Simulation summary

formula; space group; system; experiment; functional; result
Ag4ZnGa; Pnma; (110) surface; -; RPBE; electron work function 4.05 eV
Sm3Ga4; Immm; -; -; DFT (r2SCAN); V/N 23.8 Å3/atom
N8Sc3Zr5; R-3m; -; -; DFT (r2SCAN); "elongation of the Wulff shape 1; flatness of the Wulff polyhedron 1; fraction of the Wulff shape covered by the predominant {hkl} family 100 %; area-averaged γ of the equilibrium crystal shape (ECS) 1.518 J m⁻²; formation energy E_f of 5 nm NPs -1.894 eV atom⁻¹"
monoclinic LuAM; -; -; -; PBE0; computed E_g 6.47 eV
chalcopyrite silver thioaluminate; I-42d; -; band gap 3.13 eV (single crystal, room-temperature gap); hybrid DFT (HSE06); computed E_g 3.19 eV
Ge3La5(10-10); P63/mcm; -; -; DFT (r2SCAN); surface energy γ 0.90 J m⁻²
GeRu3; P4/mmm; -; -; DFT (PBEsol); "modulus of rigidity 152 GPa; elastic modulus 388 GPa"
Ti6Ni16Ge7; Fm-3m; -; -; DFT (r2SCAN); formation energy from the elements -0.50 eV atom⁻¹
BaO12Sr3Ti4; I4mm; interstitial hydrogen (H_i); -; derived from HSE06, and from a hydrogen-like model (on r²SCAN's band mass), and from the study of a defect (r²SCAN, against HSE06's band edges); energy of formation of singly positively charged hydrogen with the Fermi energy at the hydrogen donor level 2.16 eV
GeNbPt; Pnma; -; -; DFT (r2SCAN); magnetization M 0.00 μB per atom
CI3Th2(001); C2/m; -; -; r²SCAN+D4; electron work function 4.02 eV
delta-molybdenum mononitride; P63mc; -; MoN (phase not stated): formation enthalpy -70 kJ/mol, or -0.363 eV/atom; r²SCAN+rVV10; formation energy from the elements -0.59 eV atom⁻¹
Ca2Cu2Zn15; R-3m; -; -; DFT (PBEsol); "area-averaged γ of the equilibrium crystal shape (ECS) 1.097 J m⁻²; fraction of the Wulff shape covered by the predominant {hkl} family 24 %; flatness of the Wulff polyhedron 1; elongation of the Wulff shape 1.03; equilibrium morphology sphericity 0.97; formation energy E_f of 5 nm NPs -0.045 eV atom⁻¹"
wolframite-type indium orthovanadate; P2/c; ion: O, by: vacancy, directions: 1; -; a learned potential (on structures that it relaxed and DFT didn't); E_m(V_O) along the lowest-barrier path (MLIP) 0.77 eV
La4O9Zn3; P21/c; -; -; DFT (PBEsol); magnetization M 0.00 μB per atom
AsBr6Cs2Na; Fm-3m; -; -; an optimally tuned hybrid with spin-orbit coupling; computed E_g 4.19 eV
C2GaTa4; Cmcm; -; -; DFT (r2SCAN); "calculated density 14.16 g/cm3; energy relative to competing phases 63 meV per atom; crystal binding energy relative to isolated atoms 7.69 eV atom⁻¹; Fermi-level density of states 0.37 per eV per atom"
Ga2GeN4Zn(110); Pmn21; against: water; -; r²SCAN+rVV10; "semilocal ionization energy 6.04 eV; χ (semilocal DFT) 3.76 eV"
GaO3Sc; P63cm; scandium-site vanadium; -; the study of a defect (r²SCAN, against HSE06's band edges); ΔH_f of the defect at E_F = E_VBM + E_g/2 in its most favorable growth limit 0.05 eV
HgMgO2; R-3m; -; -; r²SCAN+rVV10; "average sound velocity v_m 1.25 km/s; maximum speed of sound in any direction 7.42 km/s; minimum sound velocity over all directions 0.37 km/s; characteristic acoustic impedance of the polycrystalline material 34.7 MRayl; Cahill minimum thermal conductivity κ_min at 300 K 0.73 W/mK"
LaNiZn(10-12); P-62m; ISPIN = 1; -; DFT (r2SCAN); surface energy γ 1.00 J m⁻²
BaBiLuO6Sr; Pc; -; -; G0W0 with the Bethe-Salpeter equation (from r²SCAN); "lowest direct exciton energy (G0W0+BSE) 3.51 eV; computed E_b of the optical-gap exciton 0.39 eV"
CuEr3Ge3; C2/m; -; -; DFT (r2SCAN); V/N 20.1 Å3/atom
wolframite-type scandium orthotantalate(11-1); -; -; -; DFT (r2SCAN); r2SCAN-calculated energy of nondissociative adsorption of H2 -0.18 eV